Compound & Symmetry & Case & Functional & Remark & Result & experiment \\
\hline
tetragonal LaPd$_{2}$Ge$_{2}$ & I4/mmm & - & r2SCAN+rVV10 & - & cell volume per atom 19.3 Å^3/atom & - \\
Mg2Hg3Se5 & Imm2 & - & GGA-PBEsol & - & ΔE$_{f}$ -0.59 eV/atom & - \\
ZrMoTe4 & P2/m & - & r2SCAN+rVV10 & - & calculated bandgap energy 0.00 eV & - \\
tetragonal SrTiO3 & I4/mcm & -3% biaxial strain in the (001) plane, other dimensions held & MACE-MPA-0+D3(BJ) (machine-learned potential) & without LO-TO splitting & maximum zone-center phonon frequency (no LO-TO splitting) 895 cm⁻¹ & unstrained SrTiO3 (cubic perovskite, Pm-3m): highest zone-centre phonon = 546 cm⁻¹ (earlier experimental reports) \\
monoclinic SrCaHg$_{4}$Bi$_{4}$ & P2/m & - & GGA-PBEsol & doubtful & density of states within about 0.2 eV of the Fermi energy 0.359 states/eV per atom & - \\
trigonal VMoSe$_{2}$Te$_{2}$ & P3m1 & - & vdW-DF-cx & doubtful: it includes the strain energy of another functional's geometry & ΔE$_{f}$ -0.45 eV/atom & - \\
rhombohedral LaBiAl$_{2}$O$_{6}$ & R32 & - & revPBE & doubtful: it includes the strain energy of another functional's geometry & ΔE$_{f}$ -2.45 eV/atom & - \\
rhombohedral MgCdSSe & R3m & - & PET-OMat-S (machine-learned potential) & - & ΔE$_{f}$ -0.88 eV/atom & - \\
LiBO2 & P21/c & -1.5% uniaxial strain along [001] & CHGNet 0.3.0 (machine-learned potential) & doubtful: it relaxed to a cell whose proportions differ from the given one's by over 8% & ΔE vs. the undeformed cell 0.142 meV/atom; applied uniaxial stress (σ > 0 for tension) -0.336 GPa & - \\
tetragonal BaSrZr$_{2}$O$_{6}$ & P4/mmm & - & r²SCAN & doubtful: it includes the strain energy of another functional's geometry & energy difference ΔE with respect to the Amm2 ordered configuration 1.787 meV/atom & - \\
monoclinic Sn$_{2}$GeSi & Cm & - & PET-OMat-S (machine-learned potential) & without LO-TO splitting & maximum zone-center phonon frequency (no LO-TO splitting) 426 cm⁻¹ & - \\
tetragonal ScPb$_{2}$BiO$_{6}$ & P4/mmm & - & LAK & doubtful: it includes the strain energy of another functional's geometry & ΔE$_{f}$ -1.81 eV/atom & - \\
trigonal PtReS$_{3}$Se & P3m1 & - & PBE+D3(BJ) & - & mass per unit volume 8.483 g cm⁻³; mean nearest-neighbour (NN) spacing 2.429 Å; cell length a 3.278 Å; lattice parameter c 11.71 Å; mean bond length between the Pt site and its 6 nearest neighbours 2.496 Å & - \\
hexagonal K$_{5}$AgS$_{3}$ & P$\bar{6}$2m & - & PET-MAD-S 1.6 (machine-learned potential) & without LO-TO splitting & maximum zone-center phonon frequency (no LO-TO splitting) 257 cm⁻¹ & - \\
FeAsS & P21/c & -3% biaxial strain in the (100) plane, other dimensions held & PET-OMat-S (machine-learned potential) & - & ΔE vs. the undeformed cell 37.16 meV/atom; average in-plane stress (σ$_{xx}$ + σ$_{yy}$)/2 (tensile > 0) -14.75 GPa & - \\
monoclinic PbPdCo$_{2}$O$_{4}$ & P2/m & - & GGA-PBEsol & - & cell length a 4.874 Å; cell length b 2.915 Å; lattice parameter c 6.551 Å; mass per unit volume 9.115 g cm⁻³; mean nearest-neighbour (NN) spacing 1.970 Å; β angle of the conventional unit cell 104.1 degrees & - \\
double perovskite Cs$_{2}$NaYCl$_{6}$ & - & - & GGA-PBEsol & - & total (electronic + ionic) dielectric constant 10.0 & - \\
tetragonal Nb$_{3}$Mo$_{3}$C$_{4}$ & P4mm & +1.6% isotropic strain within the (001) plane & r²SCAN & - & lattice strain perpendicular to the (001) planes -0.956 % & - \\
hexagonal close-packed Ru & - & +2% isotropic strain within the (0001) plane & CHGNet 0.3.0 (machine-learned potential) & - & cell volume per atom 14.2 Å^3/atom & unstrained Ru (P63/mmc): volume = 13.57 Å³/atom (diffraction) \\
orthorhombic BiPd & Cmc2$_{1}$ & - & MACE-MPA-0 (machine-learned potential) & - & cell volume per atom 21.9 Å^3/atom & volume = 20.90 Å³/atom (diffraction) \\
Ru7Ni3 & Amm2 & +0.8% biaxial strain in the (100) plane & r²SCAN & - & cell volume per atom 12.8 Å^3/atom & - \\
orthorhombic HfWTi$_{2}$O$_{8}$ & C222 & - & GGA-PBEsol & - & cell length a 5.518 Å; cell length b 9.743 Å; lattice parameter c 5.516 Å; mass per unit volume 6.564 g cm⁻³; mean nearest-neighbour (NN) spacing 1.962 Å; distance from titanium to the closest atom in its first coordination shell 1.952 Å & - \\
rhombohedral W$_{3}$Mn & R$\bar{3}$m & - & LDA & - & cell length a 8.616 Å; lattice parameter c 2.664 Å; mass per unit volume 17.64 g cm⁻³; mean nearest-neighbour (NN) spacing 2.641 Å & - \\
orthorhombic Pd$_{3}$AuCu$_{4}$ & Pmm2 & -3% [001] uniaxial strain, lateral dimensions fixed & GGA-PBEsol & - & mean nearest-neighbour (NN) spacing 2.518 Å; distance from copper to the closest atom in its first coordination shell 2.493 Å; first-shell Cu bond distance (max.) 2.709 Å & - \\
ZrSiC2 & P63mc & - & SevenNet-0 (machine-learned potential) & - & cell volume per atom 13.4 Å^3/atom & - \\
trigonal Al$_{6}$N$_{5}$P & P3m1 & - & PBE+D4 & - & density of states within about 0.4 eV of the Fermi energy 0.075 states/eV per atom & - \\
trigonal InBP$_{2}$ & P3m1 & - & PBE+D3(BJ) & - & mass per unit volume 4.942 g cm⁻³; mean nearest-neighbour (NN) spacing 2.288 Å; cell length a 3.277 Å; lattice parameter c 20.33 Å; mean first-shell distance at the In site 2.820 Å & - \\
Na2MoO4 & Fd-3m & -1% biaxial strain in the (001) plane & GGA-PBEsol & - & total (electronic + ionic) dielectric constant 6.3 & unstrained Na2MoO4 (α, Fd-3m): static permittivity = 4.1 (ceramic, at 13.394 GHz, sintered at 660 °C) \\
monoclinic Fe$_{3}$CoB$_{4}$ & Pm & -2.25% isotropic strain within the (001) plane & GGA-PBE & - & cell volume per atom 7.8 Å^3/atom & - \\
tetragonal PtZnO$_{2}$ & P4/nmm & -0.75% isotropic strain within the (001) plane & rev-vdW-DF2 & - & cell length a 3.971 Å; lattice parameter c 6.220 Å; mass per unit volume 9.902 g cm⁻³; mean nearest-neighbour (NN) spacing 2.050 Å; distance from oxygen to the closest atom in its first coordination shell 2.035 Å; first-shell O bond distance (max.) 2.093 Å & - \\
cubic perovskite BaGeO$_{3}$ & Pm$\bar{3}$m & - & GGA-PBE & - & cell volume per atom 12.6 Å^3/atom & - \\
α-quartz GeO2 & P3221 & - & HSE & - & calculated bandgap energy 5.10 eV & band gap = 6.6 eV (hexagonal, quartz type) \\